1. full-Heusler Fe2TiSi: HSE06 calculated least direct gap 2.11 eV [measured: Fe2TiSi (full Heusler L2_1, Fm-3m): band gap 0.4 eV (film, 300 K, optical absorption)]
2. Sc4HfN5 (I4/mmm): r²SCAN shear modulus 178 GPa, Young's modulus 423 GPa
3. Ba2CdSe3 (Pnma): r2SCAN+rVV10 volume 31.0 Å³/atom [measured: volume 30.79 Å³/atom (diffraction)]
4. elemental bismuth-II: r2SCAN+rVV10 formation energy 0.07 eV/atom
5. CoNiSi (101) (Pnma): r²SCAN surface energy 2.10 J/m2
6. ZrPd2Al5 (I4/mmm): r²SCAN bulk modulus 130 GPa
7. Fe13Ge2 (110) (P-1): r²SCAN surface energy 2.12 J/m2
8. GdLuI6 (R3): r2SCAN+rVV10 density 5.44 g/cm³, energy above competing phases 1 meV/atom, cohesive energy 3.77 eV/atom
9. SnMoO4 (I4_1md): r²SCAN formation energy -1.93 eV/atom
10. Ca2YO3 (Immm): r²SCAN magnetic moment 0.00 μB/atom
11. MgAs2O4 (P42/mbc), (110) surface: r²SCAN ionization potential 6.17 eV
12. SrCu2O3 (Cmmm): r2SCAN+U volume 13.2 Å³/atom
13. Cr3Ni12Zn (P4/mmm): PBEsol bulk modulus 223 GPa
14. Pb8RhGe7F48 (P-1): PBE0 formation energy -2.50 eV/atom
15. RuCuAl2 (111) (P4/mmm): r²SCAN work function 4.89 eV
16. Rb2SiAs2 (Ibam): r2SCAN+rVV10 volume 31.7 Å³/atom
17. Ta6MoFe (I4/mmm): r²SCAN elongation of the equilibrium shape 1, flatness of the equilibrium shape 1.02, mean surface energy of the equilibrium shape 2.825 J/m², formation energy of a 5 nm particle 0.318 eV per atom, sphericity of the equilibrium shape 0.96
18. GdCd2Sn (113) (P4/mmm): r²SCAN work function 3.53 eV
19. Ba6La2Fe4O15 (Cc): r2SCAN+U (remark: the magnetic order is undecided) magnetic moment 0.37 μB/atom
20. V6CoPd (211) (Pm-3): r²SCAN surface energy 2.64 J/m2
21. Zr3InS (Cmcm): r2SCAN+rVV10 bulk modulus 122 GPa
22. Pt7Au (Fm-3m), Cl in an interstitial position: r²SCAN binding energy of one added Cl atom -4.56 eV, volume that one added Cl atom takes up 26.1 Å³, change of the cell's net moment with one Cl atom added 0.00 μB
23. Ba2Sn (Pnma): r2SCAN+rVV10 volume 43.2 Å³/atom
24. ZrTaCo4 (331) (F-43m): r²SCAN surface energy 2.57 J/m2